r²SCAN run on LaMn3C [R-3m] finished: largest atomic moment = 3.10 μB, magnetisation = 0.00 T, size of the spin polarisation at Fermi level = 0.00 %, lead of parallel spins over the best other order = -29.8 meV per magnetic atom
r²SCAN run on MnSb2 [Pa-3] finished: largest atomic moment = 3.59 μB, magnetisation = 0.49 T, size of the spin polarisation at Fermi level = 31 %, lead of parallel spins over the best other order = 22 meV per magnetic atom; vs experimental value: MnSb2 (Pnnm): ordered moment = 2.7 μB (for Mn, 4 K, powder neutron diffraction)
r2SCAN+U+rVV10 run on PbMnZrO5 [Pbam] finished: largest atomic moment = 2.61 μB, magnetisation = 0.00 T, lead of parallel spins over the best other order = -6 meV per magnetic atom
r²SCAN run on MnV11N6H2 [Cm] (remark: the magnetic order is undecided) finished: largest atomic moment = 2.75 μB, magnetisation = 0.17 T, size of the spin polarisation at Fermi level = 12 %, lead of parallel spins over the best other order = 2 meV per magnetic atom
r2SCAN+rVV10 run on TiRuTeO7 [C2221] finished: largest atomic moment = 0.98 μB, magnetisation = 0.00 T, lead of parallel spins over the best other order = -192.4 meV per magnetic atom
r2SCAN+U run on VAs2O6 [P-31m] finished: largest atomic moment = 2.29 μB, magnetisation = 0.00 T, lead of parallel spins over the best other order = -10 meV per magnetic atom
r2SCAN+U run on Cu3Fe8AlO16 [P-4m2] (remark: the magnetic order is undecided) finished: largest atomic moment = 3.97 μB, magnetisation = 0.39 T, lead of parallel spins over the best other order = -37 meV per magnetic atom
r²SCAN run on Ti5Co2NiC5 [P4/mmm] finished: largest atomic moment = 1.81 μB, magnetisation = 0.00 T, size of the spin polarisation at Fermi level = 0.00 %, lead of parallel spins over the best other order = -4.3 meV per magnetic atom
r²SCAN run on Cr2HfGeSe6 [Fdd2] finished: largest atomic moment = 3.00 μB, magnetisation = 0.31 T, lead of parallel spins over the best other order = 10 meV per magnetic atom
r²SCAN run on Hf2V5Ni3 [Pmma] (remark: the magnetic order is undecided) finished: largest atomic moment = 0.99 μB, magnetisation = 0.00 T, size of the spin polarisation at Fermi level = 0.00 %
r2SCAN+U+rVV10 run on Bi2FeO5 [P21] (remark: the magnetic order is undecided) finished: largest atomic moment = 3.76 μB, magnetisation = 0.14 T, size of the spin polarisation at Fermi level = 94 %, lead of parallel spins over the best other order = -54.2 meV per magnetic atom
r²SCAN run on ReFeNi2 [Cmcm] finished: largest atomic moment = 2.56 μB, magnetisation = 0.00 T, size of the spin polarisation at Fermi level = 0.00 %, lead of parallel spins over the best other order = -123 meV per magnetic atom
r²SCAN run on LiYCo2Al2 [Imm2] finished: largest atomic moment = 1.39 μB, magnetisation = 0.27 T, size of the spin polarisation at Fermi level = 35 %, lead of parallel spins over the best other order = 10 meV per magnetic atom
r²SCAN run on Hf2NbFe [P4/nmm] finished: largest atomic moment = 1.28 μB, magnetisation = 0.00 T, size of the spin polarisation at Fermi level = 1 %
r2SCAN+U run on BaPbCr2O5 [P-1] finished: largest atomic moment = 2.42 μB, magnetisation = 0.00 T, lead of parallel spins over the best other order = -22 meV per magnetic atom
r²SCAN run on MoCo3Ni3 [P4mm] (remark: the magnetic order is undecided) finished: largest atomic moment = 2.02 μB, magnetisation = 0.82 T, size of the spin polarisation at Fermi level = 24 %, lead of parallel spins over the best other order = 0.0 meV per magnetic atom
r²SCAN run on CaLaCo2N2 [P-4m2] finished: largest atomic moment = 1.22 μB, magnetisation = 0.00 T, size of the spin polarisation at Fermi level = 0.00 %, lead of parallel spins over the best other order = -26 meV per magnetic atom
r²SCAN run on CaMn2Si2 [I4/mmm] finished: largest atomic moment = 3.47 μB, magnetisation = 0.00 T, size of the spin polarisation at Fermi level = 0.00 %, lead of parallel spins over the best other order = -191 meV per magnetic atom
r2SCAN+U run on BaCuFeF6 [P212121] finished: largest atomic moment = 3.48 μB, magnetisation = 0.00 T, lead of parallel spins over the best other order = -4 meV per magnetic atom
r2SCAN+U run on MnPtO3 [R3c] finished: largest atomic moment = 4.07 μB, magnetisation = 0.00 T, lead of parallel spins over the best other order = -30 meV per magnetic atom
r²SCAN run on LaCu2InO5 [P1] finished: largest atomic moment = 0.61 μB, magnetisation = 0.00 T, lead of parallel spins over the best other order = -48 meV per magnetic atom
r²SCAN run on NiPd6InTe [P4/mmm] (remark: the magnetic order is undecided) finished: largest atomic moment = 1.31 μB, magnetisation = 0.09 T, size of the spin polarisation at Fermi level = 0.00 %
r²SCAN run on OsNbO4 [Pca21] finished: largest atomic moment = 0.37 μB, magnetisation = 0.00 T, lead of parallel spins over the best other order = -31.2 meV per magnetic atom
r²SCAN run on Fe3IrCd [C2/m] (remark: the magnetic order is undecided) finished: largest atomic moment = 3.14 μB, magnetisation = 1.51 T, size of the spin polarisation at Fermi level = 13 %, lead of parallel spins over the best other order = 0.0 meV per magnetic atom
r2SCAN+U+rVV10 run on Fe2Nb4O13 [C2/m] finished: largest atomic moment = 3.93 μB, magnetisation = 0.00 T, lead of parallel spins over the best other order = -84.3 meV per magnetic atom
r²SCAN run on CrSi3 [P-1] (remark: the magnetic order is undecided) finished: largest atomic moment = 0.29 μB, magnetisation = 0.01 T, size of the spin polarisation at Fermi level = 18 %, lead of parallel spins over the best other order = 0.0 meV per magnetic atom
r²SCAN run on Al2MoO5 [C2/c] (remark: the magnetic order is undecided) finished: largest atomic moment = 1.12 μB, magnetisation = 0.06 T, size of the spin polarisation at Fermi level = 13 %, lead of parallel spins over the best other order = 0.0 meV per magnetic atom
r2SCAN+U run on LaMnHfO5 [P21] finished: largest atomic moment = 3.35 μB
r²SCAN run on Co5AlSi2 [P4/mmm] finished: largest atomic moment = 1.99 μB, magnetisation = 0.81 T, size of the spin polarisation at Fermi level = 26 %, lead of parallel spins over the best other order = 32 meV per magnetic atom
r²SCAN run on Ba2NiCoN2 [C2/m] finished: largest atomic moment = 1.59 μB, magnetisation = 0.00 T, size of the spin polarisation at Fermi level = 0.00 %, lead of parallel spins over the best other order = -7 meV per magnetic atom
r2SCAN+U run on CoZrRuO6 [Pna21] finished: largest atomic moment = 1.35 μB, magnetisation = 0.00 T, lead of parallel spins over the best other order = -38 meV per magnetic atom
r2SCAN+U run on Li6MgNiCr6O14 [R-3] (remark: the magnetic order is undecided) finished: largest atomic moment = 2.40 μB, magnetisation = 0.09 T, lead of parallel spins over the best other order = -34 meV per magnetic atom